Q: What does PBE+D3(BJ) give for Ga8Te2Se5S (P3m1) (-1.5% uniaxial strain along [11-20], other dimensions held)?
A: The m_e* is 0.12 m₀.

Q: What does RPBE give for sodium lanthanum titanate (P4/mmm)?
A: The calculated electronic band gap is 1.98 eV.

Task: estimate the DFT (PBE) result for Cd3SeTe2 (Imm2) (on the lattice of Hg3SeTe2).
Answer: average nearest-neighbour interatomic distance 2.770 angstrom and average nearest-neighbor distance at the 4-coordinate Cd site 2.829 angstrom

Q: What does MACE-MPA-0 (machine-learned potential) give for monoclinic AlNbO4 (C2/m) (+1.2% uniaxial strain along [100])?
A: The volume per atom is 12.4 Å3/atom.

Task: estimate the DFT (PBE) result for Mg5ZnO6 (C2/m).
Answer: length of lattice vector a 15.66 angstrom, unit-cell edge length b 3.016 angstrom, c lattice constant 5.219 angstrom, crystal density 4.043 g/cm3, average nearest-neighbour interatomic distance 2.121 angstrom and ∠(a, c) of the conventional cell 109.5 degrees

Experiment gives SiC (phase not stated) a formation enthalpy of -65.3 kJ/mol (298 K).
Q: What does DFT (PBE) give for 18H-carborundum (P3m1) (remark: doubtful: it includes the strain energy of another functional's geometry)?
A: The E_form is -0.27 eV atom⁻¹.

Q: What does HSE06@PBE give for Li2TaNbO6 (R3) (+0.75% biaxial strain in the (11-20) plane)?
A: The calculated lowest direct bandgap is 5.436 eV.

Task: estimate the MACE-MPA-0 (machine-learned potential) result for LiSrLaHf3O9 (P3m1).
Answer: E_form -3.42 eV atom⁻¹

Task: estimate the MACE-MPA-0 (machine-learned potential) result for Ca3VCAs2 (P-6m2).
Answer: volume per atom 21.9 Å3/atom

In the lab, NbAs (tetragonal, I41md) shows a bulk modulus of 179.6 GPa (powder, 300 K, high-pressure XRD).
Q: What does PET-OMAD-S (machine-learned potential) give for NbAs (P63/mmc)?
A: The bulk modulus B_0 is 152 GPa.

Q: What does PET-OMat-S (machine-learned potential) give for SnSiO4 (Cmmm) (remark: without LO-TO splitting)?
A: The top zone-centre optical mode is 795 cm-1.

Q: What does DFT (PBEsol) give for ScRuFe2O6 (R3)?
A: The electronic density of states near the Fermi level (within about 0.2 eV) is 0.393 states/eV per atom, the spin polarization near E_F is -69.40 % and the highest spin magnetic moment among all atomic sites is 3.506 μ_B.

Q: What does DFT (PBEsol) give for A15 Mo3Os (Pm-3n) (+2.4% biaxial strain in the (001) plane)?
A: The wavenumber of the lowest-lying optical phonon at the Brillouin zone centre (negative if imaginary) is 82.36 cm-1.

Task: estimate the DFT (PBE) result for CdZn2Se3 (P3m1).
Answer: wavenumber of the lowest-lying optical phonon at the Brillouin zone centre (negative if imaginary) 25.79 cm-1

Q: What does HSEsol give for barium selenite (P21/m) (on the lattice of SrSeO3)?
A: The calculated lowest direct bandgap is 4.896 eV.

Task: estimate the SevenNet-0 (machine-learned potential) result for Zn2SeTe (P3m1).
Answer: wavenumber of the lowest-lying optical phonon at the Brillouin zone centre (negative if imaginary) 44.06 cm-1

Q: What does HSE06 hybrid DFT give for Cd2TiO4 (Pbam) (on the lattice of Cd2SnO4)?
A: The calculated electronic band gap is 2.85 eV.

Q: What does DFT-LDA give for GaAlNP (P3m1)?
A: The volume per atom is 14.8 Å3/atom.

Q: What does DFT (PBE) give for gamma-tellurium(IV) oxide (+2% biaxial strain in the (100) plane)?
A: The longest O–X distance (X = first-shell neighbor) is 2.109 angstrom and the ε_⊥ (normal to the (100) plane) is -0.245 %.

In experiments on MnPS3 (C2/m), the ordered moment is 4.43 μB (monoclinic layered, antiferromagnetic, for Mn, neutron powder diffraction).
Task: estimate the RPBE result for MnPS3 (C2/m) (remark: not the ground state).
Answer: highest spin magnetic moment among all atomic sites 4.193 μ_B

Experiment gives HfN (Fm-3m) a volume of 11.53 Å³/atom (diffraction).
Q: What does DFT (PBE) give for hafnium(III) nitride (P63/mmc) (started as P63/mmc)?
A: The volume per atom is 11.7 Å3/atom.

Task: estimate the PET-OMAD-S+D3(BJ) (machine-learned potential) result for Al3P2Sb (P3m1).
Answer: elastic tensor component C44 31.06 GPa, Poisson's ratio from the Hill-averaged bulk and shear moduli 0.304, Vickers hardness (empirical model) 4.955 GPa, polycrystalline P-wave velocity 5.971 km/s, polycrystalline shear wave velocity 3.166 km/s and Debye temperature (elastic) 373.9 K

Q: What does DFT (PBE) give for AgGa4 (Ccce)?
A: The electronic density of states near the Fermi level (within about 0.4 eV) is 0.363 states/eV per atom.

Q: What does DFT (PBEsol) give for Sc2InGaO6 (P-6m2)?
A: The E_form is -2.60 eV atom⁻¹.

Q: What does PET-OMat-S (machine-learned potential) give for Cd2SnS2Te (Imm2) (remark: without LO-TO splitting)?
A: The top zone-centre optical mode is 182 cm-1.

Task: estimate the DFT (PBE) result for SnSiC2 (P63mc) (-1% uniaxial strain along [0001]).
Answer: wavenumber of the lowest-lying optical phonon at the Brillouin zone centre (negative if imaginary) 83.55 cm-1 and average high-frequency dielectric constant 8.382

Q: What does DFT (PBEsol) give for Cu2Ga2S3Se (Pc)?
A: The E_form is -0.57 eV atom⁻¹.

Task: estimate the GW (G0W0@PBE) result for YScSi2O7 (C2) (+1.8% shear strain between [010] and [100]).
Answer: calculated lowest direct bandgap 7.617 eV

Task: estimate the r2SCAN meta-GGA result for TaNbN2 (Cm) (-1% biaxial strain in the (010) plane).
Answer: longest Nb–X distance (X = first-shell neighbor) 2.180 angstrom and ε_⊥ (normal to the (010) plane) 1.149 %

Q: What does DFT (PBE) give for CdCoO2 (P-4m2) (remark: not the ground state)?
A: The magnetization M is 0.76 μB/atom.

Q: What does DFT-LDA give for Sn2Si4C5Ge (Pm) (+2.4% uniaxial strain along [100])?
A: The electronic density of states near the Fermi level (within about 0.4 eV) is 0.100 states/eV per atom.

Q: What does MACE-MPA-0 (machine-learned potential) give for Mo2Ru2CN3 (P3m1)?
A: The wavenumber of the lowest-lying optical phonon at the Brillouin zone centre (negative if imaginary) is -50.89 cm-1.